DFT results

According to DFT-PBE, tetragonal AlGa₂SbAs₂ (I-4m2) (remark: doubtful: the gap is so narrow that the bands may be crossed or inverted) has a calculated lowest direct band-gap energy E_dir of 0.128 eV.
At the DFT-PBE level, orthorhombic Al₂In₄P₅As (Pmm2) shows a calculated lowest direct band-gap energy E_dir of 1.144 eV.
At the DFT-PBEsol level, hexagonal Sr₂BaCl₆ (P-6) (-3% biaxial strain in the (0001) plane) shows a calculated lowest direct band-gap energy E_dir of 4.673 eV.
At the DFT (r2SCAN) level, orthorhombic SnRbCsBrI₅ (Imm2) shows a calculated lowest direct band-gap energy E_dir of 0.518 eV.
According to RPBE, BaSrHf2O6 (P4/mmm) (+0.8% biaxial strain in the (110) plane) has a calculated lowest direct band-gap energy E_dir of 3.699 eV.
According to HSE03, orthorhombic Ti₂PbBaO₆ (Amm2) (-0.75% biaxial strain in the (001) plane) has a calculated lowest direct band-gap energy E_dir of 3.470 eV.
According to DFT (r2SCAN), tetragonal ordered Hg₀.₇₅Zn₀.₂₅Te (P-4m2) (remark: doubtful: the gap is so narrow that the bands may be crossed or inverted) has a calculated lowest direct band-gap energy E_dir of 0.044 eV.
According to B3LYP+D3(BJ), rhombohedral ordered MgSi₀.₅Ge₀.₅O₃ (R3) has a calculated lowest direct band-gap energy E_dir of 6.669 eV.
According to hybrid DFT (HSE06), Sc2AlGaO6 (R3) (+1.2% biaxial strain in the (0001) plane) has a calculated lowest direct band-gap energy E_dir of 6.296 eV.
At the DFT-PBEsol level, Sc3Si6N11 (P4bm) shows a calculated lowest direct band-gap energy E_dir of 2.538 eV.
Experiment gives Al2GaN3 (alloy, P63mc) a band gap of 4.87 eV (film, optical transmittance and reflectance). According to HSE06@PBE, trigonal Al₂GaN₃ (P3m1) (+3% uniaxial strain along [0001], other dimensions held) has a calculated lowest direct band-gap energy E_dir of 3.968 eV.
According to HSE06@PBE, orthorhombic AgLuSe₂ (P2₁2₁2₁) (-1.2% uniaxial strain along [100]) has a calculated lowest direct band-gap energy E_dir of 2.192 eV.
At the GW (G0W0@PBE) level, orthorhombic ordered Mg₀.₂₅Cd₀.₂₅Zn₀.₅O (Amm2) (+1.6% uniaxial strain along [010]) shows a calculated lowest direct band-gap energy E_dir of 1.718 eV.
According to hybrid DFT (HSE06), trigonal ScBiAu₂O₄ (P-3m1) (-0.75% biaxial strain in the (0001) plane) has a calculated lowest direct band-gap energy E_dir of 2.797 eV.
According to DFT (LDA), ZrSi2O6 (C2) (+3.6% uniaxial strain along [010], other dimensions held) has a calculated lowest direct band-gap energy E_dir of 5.186 eV.
According to B3LYP, rhombohedral InCdGaO₄ (R3m) has a calculated lowest direct band-gap energy E_dir of 2.571 eV.